HSE06 predicts that Cs4BSe2I3 (space group P4/mmm, no. 123) has a calculated band gap of 4.1 eV. HSEsol predicts that Na2Be2AsP (space group P4mm, no. 99) has a calculated band gap of 2.0 eV. PBE gives CsFe2S2 (space group I4/mmm) a calculated band gap of 0.0 eV. HSE06 predicts that Cs2AgAs (space group Cmcm) has a calculated band gap of 1.7 eV. r2SCAN gives BeThO3 (space group Pm-3m) a calculated band gap of 3.3 eV. GW (G0W0 from r²SCAN) gives K2BaSrAs2 (space group P-6m2, no. 187) (start: r²SCAN) a calculated band gap of 1.5 eV. HSE06+D3 gives magnesium bromide chloride (MgBrCl) (space group P2_1/c, no. 14) a calculated band gap of 6.3 eV. HSE06 predicts that SrPbHgWO6 (space group R3, no. 146) has a calculated band gap of 2.8 eV. HSE06 predicts that strontium yttrium niobate (Sr2YNbO6) (space group P2_1/c, no. 14) has a calculated band gap of 4.9 eV. As measured, Sr2YNbO6 (P21/c) has a band gap of 3.9 eV (powder, diffuse reflectance). r2SCAN gives K3NiSiO5 (space group P-1) a calculated band gap of 0.8 eV. an optimally tuned hybrid with spin-orbit coupling predicts that Tl2ThF6 (space group P-62m, no. 189) has a calculated band gap of 6.3 eV. r2SCAN predicts that Rb(ClO4)He (space group F-43m, no. 216) has a calculated band gap of 6.9 eV. r2SCAN gives Lu4B2O9 (space group P2_1/c, no. 14) a calculated band gap of 5.4 eV. r2SCAN predicts that Fe7NiN2 (space group Fm-3m, no. 225) has a calculated band gap of 0.0 eV. r2SCAN predicts that ThSn (space group Cmcm, no. 63) (ISPIN = 1) has a calculated band gap of 0.0 eV. r2SCAN gives NaCa2Si3O8(OH) (space group P-1, no. 2) a calculated band gap of 5.7 eV. HSE06 gives AsClF4 (space group Cmcm, no. 63) a calculated band gap of 5.4 eV. HSE06 gives rubidium tin iodide (RbSnI3) (space group Pnma, no. 62) a calculated band gap of 1.4 eV. r2SCAN predicts that FeCrS3 (space group R3c) has a calculated band gap of 0.5 eV. HSE06 predicts that NbS2Br2 (space group P-1, no. 2) has a calculated band gap of 2.4 eV. r2SCAN gives ScMgAl (space group Cmmm, no. 65) a calculated band gap of 0.0 eV. r²SCAN+U gives silver chromate (Ag2CrO4) (space group I-42d, no. 122) a calculated band gap of 1.6 eV. Experiment gives Ag2CrO4 (orthorhombic, Pnma) a band gap of 1.69 eV (powder, 300 K, UV-vis diffuse reflectance). vdW-DF-cx gives Si2O3Cl2 (space group P321, no. 150) a calculated band gap of 5.7 eV. HSE06 predicts that B8Se12S3I6 (space group P-6c2) has a calculated band gap of 1.9 eV.